When KGeO₂H in No. 63 is calculated with B3PW91, the computed band gap Eg is 5.30 eV.
We ran HSE06 on B₃As₂Sb in No. 44 (+2.4% biaxial strain in the (010) plane, other dimensions held) and found that its computed band gap Eg is 1.54 eV.
When CaKAs in No. 129 is calculated with WC, the computed band gap Eg is 1.44 eV.
When ZnAlGa₂Fe₈ in No. 2 is calculated with HSEsol, the computed band gap Eg is 0.00 eV.
When ZrAg₂K₂S₄ in No. 21 is calculated with HSE06, the computed band gap Eg is 2.78 eV.
When AgAu₅ in No. 189 is calculated with WC, the computed band gap Eg is 0.00 eV.
We ran HISS on Au₂CS₃ in No. 11 and found that its computed band gap Eg is 0.88 eV.
When Mg₂STe in No. 156 (-3% uniaxial strain along [0001], other dimensions held) is calculated with sX-LDA, the computed band gap Eg is 2.12 eV.
We ran HSE06 on InCuPtMg in No. 216 and found that its computed band gap Eg is 0.00 eV.
When NbW in No. 131 is calculated with HSE06, the computed band gap Eg is 0.00 eV.
We ran WC on Pb₂FeMnLa in No. 119 (remark: not the ground state) and found that its computed band gap Eg is 0.00 eV.
When CdPt₅ in No. 123 is calculated with TPSS, the computed band gap Eg is 0.00 eV.
When InZr₃Hf₂ in No. 123 is calculated with HSE06, the computed band gap Eg is 0.00 eV.
We ran LDA on scandium disilicide (ScSi₂) in No. 141 and found that its computed band gap Eg is 0.00 eV.
When In2S in P-3m1 is calculated with HSE06, the computed band gap Eg is 0.00 eV.
We ran RS-DDH on AlNaSe₂ in No. 5 (-2.4% uniaxial strain along [010]) and found that its computed band gap Eg is 4.95 eV.
When PtNiTe₁₀ in No. 12 is calculated with HISS, the computed band gap Eg is 0.00 eV.
When Pb₂AgYS₄ in No. 10 (on the lattice of YAgSn2S4) is calculated with HSE06, the computed band gap Eg is 1.65 eV.
When InHf₄ in No. 71 is calculated with r2SCAN, the computed band gap Eg is 0.00 eV.
When Au₁₀NbTa in No. 12 is calculated with HSE06, the computed band gap Eg is 0.00 eV.
When Ba2SrNa in P4mm (on the lattice of Ba2SrCa) is calculated with PBEsol, the computed band gap Eg is 0.00 eV.
When AlGaSb₂ in No. 160 is calculated with WC, the computed band gap Eg is 0.27 eV.
When Ir₃Fe in No. 123 (+1.5% biaxial strain in the (001) plane) is calculated with r2SCAN, the computed band gap Eg is 0.00 eV.
When AgInTe2 in I-42m (+1% biaxial strain in the (110) plane, other dimensions held) is calculated with DD-r2SCANH, the computed band gap Eg is 1.91 eV. When unstrained AgInTe2 (I-42d) is measured, the band gap is 1.04 eV.